First-principles data

- hexagonal lithium peroxide, +1.6% uniaxial deformation along [11-20], cell otherwise fixed: GGA-PBE (remark: without LO-TO splitting) ω_max(Γ) 798 cm^-1; vs observed: unstrained LiO (P63/mmc): highest zone-centre phonon 790 cm⁻¹ (powder, Raman)
- scandium oxide (R-3): GGA-PBE theoretical band gap E_g 4.12 eV; vs observed: Sc2O3 (bixbyite, Ia-3): band gap 6.3 eV